First-principles data

DFT-HSE06 gives GeSc₂Se₂Te₂ (#119) (+2% biaxial strain in the (001) plane) a calculated smallest direct gap of 1.308 eV.
DFT-PBEsol predicts that NbTaLi₂O₆ (#146) (at 12 GPa) has an atomic volume of 9.9 Å^3/atom.
PET-MAD-S 1.6 (machine-learned potential) gives MoCrN₂ (#164) an atomic volume of 9.0 Å^3/atom.
DFT-r2SCAN predicts that HfWMo2N4 (P3m1) (at 7.5 GPa) has a ΔV/V_0 of -2.093 %.
PBE+D3(BJ) gives TaSTe (#187) a DOS within ~0.2 eV of E_F of 1.108 states/eV per atom.
DFT-r2SCAN gives zirconium silicate (#187) (remark: doubtful) a hole effective mass (harmonic mean over directions) of 2.328 m_0.
DFT-PBEsol gives 4H diamond (carbon) a Hill-averaged shear modulus G_H of 530.1 GPa, a Young's modulus (Voigt–Reuss–Hill average) of 1143 GPa, an elastic modulus C11 of 1197 GPa, an elastic modulus C12 of 109.4 GPa and an elastic modulus C13 of 42.82 GPa. Experiment gives C (Fd-3m) a shear modulus of 534 GPa. Experiment gives C (phase not stated) a Young's modulus of 1030 GPa (single crystal, carbon whisker, 2-10 micron, along whisker axis).
MACE-MPA-0 (machine-learned potential) predicts that hafnium germanate (#119) has an elastic modulus C44 of 55.31 GPa, a ν (Hill average) of 0.334, a longitudinal sound velocity v_l (polycrystalline) of 6.033 km s⁻¹, an aggregate shear-wave velocity V_S of 3.012 km s⁻¹ and an elastic Debye temperature θ_D of 432.2 K.
PBE0 predicts that B₂NP (#156) has a calculated smallest direct gap of 2.539 eV.
DFT-PBE predicts that In₂IrMn (#225) (at 3 GPa) has a mean Fermi velocity ⟨v_F⟩ of 4.483 10⁵ m/s and a maximum local spin moment of 3.681 μB.
DFT-PBEsol gives zinc-blende SiGe (#216) a Hill-averaged shear modulus G_H of 57.35 GPa, a Young's modulus (Voigt–Reuss–Hill average) of 139.3 GPa, an energy difference ΔE with respect to the Imm2 phase of 6.45 meV atom⁻¹, a ν (Hill average) of 0.214 and a Vickers hardness (empirical model) of 8.660 GPa.
DFT-PBEsol predicts that germanium dioxide (#46) has an atomic volume of 19.2 Å^3/atom. Experiment gives GeO2 (P42/mnm) a volume of 9.26 Å³/atom (diffraction).
MACE-MPA-0 (machine-learned potential) gives TaK₂SbO₆ (#123) a formation energy per atom of -2.24 eV/atom.
LDA (VWN) gives TaYP₂Cl₂ (#187) (on the lattice of ScTaP2Cl2) a calculated energy band gap of 0.00 eV.
DFT-PBEsol gives CdMgTe₂ (#156) (remark: without LO-TO splitting) a maximum zone-center phonon frequency (no LO-TO splitting) of 245 1/cm.
DFT-PBEsol predicts that an isolated sheet of Zr₂HfS₆ (+3% uniaxial strain in its plane, at right angles to a shortest lattice vector) has a cell parameter a of 3.603 Å, a unit-cell parameter b of 19.36 Å, a mean nearest-neighbor separation of 2.543 Å, a height difference Δz between the highest and lowest atoms of 2.865 Å, a minimum distance from Hf to its nearest neighbors of 2.531 Å and a longest Hf–X distance (X = first-shell neighbor) of 2.549 Å.
optB88-vdW gives MgB₂I₈ (#164) a hole effective mass (harmonic mean over directions) of 1.341 m_0.
PET-OMat-S (machine-learned potential) predicts that Hf₂TaN₃ (#187) has a formation energy per atom of -1.37 eV/atom.
DFT-PBE gives HfNiGe2Si2 (F222) (at 4.5 GPa) an atomic volume of 15.1 Å^3/atom.
PET-OMat-S (machine-learned potential) predicts that GaZn₂CuS₄ (#121) (-1.5% uniaxial strain along [001]) has an energy difference ΔE with respect to the unstrained lattice of 0.809 meV atom⁻¹ and a σ_uniaxial (tensile > 0) of -0.880 GPa.
DFT-PBEsol gives zinc-blende indium nitride an atomic volume of 15.4 Å^3/atom. Measurements on InN (P63mc) find a volume of 15.39 Å³/atom (diffraction).
DFT-PBE gives Sn2Al (I4/mmm) a cell parameter a of 3.394 Å, a c of 12.70 Å, a calculated density of 6.002 g cm⁻³, a mean nearest-neighbor separation of 3.061 Å, a minimum distance from Sn to its nearest neighbors of 3.061 Å and a longest Sn–X distance (X = first-shell neighbor) of 3.061 Å.
RPBE+D3 gives an isolated sheet of Bi₂Se₂Te (+0.8% biaxial strain in its plane) an IP of 5.91 eV.
PBE+U gives SrCoF5 (C2/c) a maximum local spin moment of 3.260 μB.